Calculated properties

ZrFe6Sn6 (space group P6/mmm, hexagonal); r²SCAN; average volume per atom 17.1 Å³ per atom
NaLaS2 (space group R-3m); HSE; calculated E_g (direct) 3.82 eV
ZnFeMoO4 (space group Imma); r2SCAN+U; largest atom-resolved magnetic moment 3.99 μB; magnetisation μ_0M 0.00 T; min(E_non-FM) − E_FM -137 meV per magnetic atom
VFeCoBe (space group R-3m, rhombohedral); r²SCAN; decomposition energy ΔE_d (compound minus competing phases) 37 meV per atom; density of states at the Fermi level 0.02 per eV per atom
La3S3Cl (space group R3c); r²SCAN; bulk modulus B_0 61 GPa
RbFeZnAs2 (space group I-4m2, tetragonal); r2SCAN+rVV10; average volume per atom 23.2 Å³ per atom
IrO3 (iridium trioxide) (space group Pnma, orthorhombic); a test of r2SCAN+rVV10's magnetic order (no splitting calculated); mean AM spin splitting at the HSE06 level 0.000 eV
HgHfF6 (space group P-31c); HSE; magnetic moment 0.00 Bohr magnetons per atom
La2MnO4 (space group I4/mmm, tetragonal); r²SCAN; mass density 6.70 g/cm3; decomposition energy ΔE_d (compound minus competing phases) 98 meV per atom; cohesive energy 6.30 eV/atom; density of states at the Fermi level 0.12 per eV per atom
FeOBr (iron oxybromide) (space group Pmmn, orthorhombic); r2SCAN+U+rVV10; largest atom-resolved magnetic moment 3.85 μB; magnetisation μ_0M 0.00 T; min(E_non-FM) − E_FM -107 meV per magnetic atom
Cu3VS4 (space group I-42m, tetragonal); HSE; calculated energy gap 0.73 eV; vs experiment: Cu3VS4 (P-43m): band gap = 1.55 eV (powder, optical spectroscopy)
Cs2CuAuSe6 (space group C2); r2SCAN+rVV10; average volume per atom 29.8 Å³ per atom
CsPbBr3 (cesium lead bromide) (space group Cmcm, orthorhombic); HSEsol; average volume per atom 39.6 Å³ per atom; vs experiment: CsPbBr3 (Pnma): volume = 39.83 Å³/atom (diffraction)
Gd2Be2O4Te (space group C222, orthorhombic); GGA-PBE; magnetic moment 0.00 Bohr magnetons per atom
LiGaVO4 (space group C2/c, monoclinic); r2SCAN+U; ΔE_f -2.32 eV/atom
Cs2NiI4 (space group I4/mmm, tetragonal); r2SCAN+U; ΔE_f -1.11 eV/atom